DFT results

We ran PET-MAD-S 1.6 (machine-learned potential) on Hg3STe2 (Imm2) and found that its E_f is -0.20 eV per atom.
When BaMgAg2 (R-3m) is calculated with HSE03, the cell volume per atom is 29.3 Å^3/atom.
When ordered Mg0.25Zn0.25Cd0.5Te (Cm) (+3% biaxial (010) strain at constant perpendicular cell length) is calculated with PBEsol (remark: without LO-TO splitting), the highest phonon wavenumber at q = 0 (without LO–TO splitting) is 237 cm^-1.
When YHfPt4Si2 (P-6m2) (lattice parameters set to YHfPt4Ga2 values) is calculated with BEEF-vdW, the electronic density of states near the Fermi level (within about 0.2 eV) is 0.229 states/eV per atom.
When La2Pt (I4/mcm) (lattice parameters set to La2Ni values) is calculated with HSE06, the electronic density of states near the Fermi level (within about 0.2 eV) is 0.862 states/eV per atom.
We ran HSE06 on ZnCdHgO3 (P1) and found that its cell volume per atom is 15.0 Å^3/atom.
We ran mBEEF on LaYIn2S6 (Pmn21) and found that its directionally averaged hole effective mass (harmonic mean) is 0.714 m0.
We ran HLE16 on Ca2TaNbO7 (Cm) (remark: doubtful) and found that its directionally averaged hole effective mass (harmonic mean) is 2.288 m0.
We ran M06-SX on ZrTiPt (P4/nmm) and found that its calculated electronic band gap is 0.00 eV.
When RbMg4Sb3 (P4/mmm) (at 2 GPa) is calculated with HSE06, the ΔV/V is -7.293 %.
When BiSbGeO5 (Cm) is calculated with r2SCAN0, the calculated direct gap E_g,dir is 4.872 eV.
We ran r2SCAN on La2SSe2 (Immm) and found that its E_f is -2.32 eV per atom.
We ran LDA on MgScNO (P4/mmm) (under 7.5 GPa) and found that its cell volume per atom is 9.8 Å^3/atom.
When Nb2PtAl3 (P63/mmc) is calculated with HSE06, the B_0 is 182 GPa.
When CaMnRhP2 (I-4m2) is calculated with r2SCAN, the E_f is -0.90 eV per atom.
When Cs2Li4BiSb (Pmm2) is calculated with PBEsol, the cell volume per atom is 31.8 Å^3/atom.
When ordered CaPdRuSi0.5Ge1.5 (C2) is calculated with r2SCAN, the cell volume per atom is 17.8 Å^3/atom.
When Al4NP3 (Amm2) is calculated with HSE06, the calculated direct gap E_g,dir is 0.466 eV.
We ran PBEsol on CsNaPdH2 (R3m) and found that its cell volume per atom is 24.8 Å^3/atom.
When chalcopyrite zinc silicon diarsenide is calculated with r2SCAN, the cell length a is 5.607 Å, the lattice parameter c is 10.93 Å, the calculated density is 4.706 g/cc and the average nearest-neighbour interatomic distance is 2.387 Å. As measured, it has a = 5.61, c = 10.88 Å and a density of 4.7 g/cm³ (chalcopyrite).
We ran DD-r2SCANH on K2BeGeTe4 (I-4) (+2% (001) biaxial strain) and found that its calculated electronic band gap is 1.77 eV.
We ran PET-OMat-S+D3(BJ) (machine-learned potential) on AlGaSnI6 (R3) (+0.5% uniaxial strain parallel to [1-100]) (remark: without LO-TO splitting) and found that its highest phonon wavenumber at q = 0 (without LO–TO splitting) is 365 cm^-1.
We ran LDA on Nb8Ag (I4/mmm) and found that its calculated electronic band gap is 0.00 eV.
We ran BEEF-vdW on WPt8 (I4/mmm) and found that its E_f is -0.18 eV per atom.